Simulation summary

Au3RhZr2 (P4mm, tetragonal) / the RPA on formation and cohesion (on r2SCAN's orbitals) (remark: from hcp Zr) / RPA-calculated E_form: -0.66 eV atom⁻¹
SrY2Si3O10 (P-1) / r2SCAN / mean atomic volume: 12.9 Å^3/atom [experiment: volume 12.83 Å³/atom (diffraction)]
Mg5Te4Se (P3m1, trigonal), (11-20) face / r2SCAN+rVV10 / ionization potential: 6.10 eV
Ni(NO3)2·2H2O (P21/c) / r2SCAN+U+rVV10 (remark: the magnetic order is undecided) / magnetization M: 0.13 Bohr magnetons per atom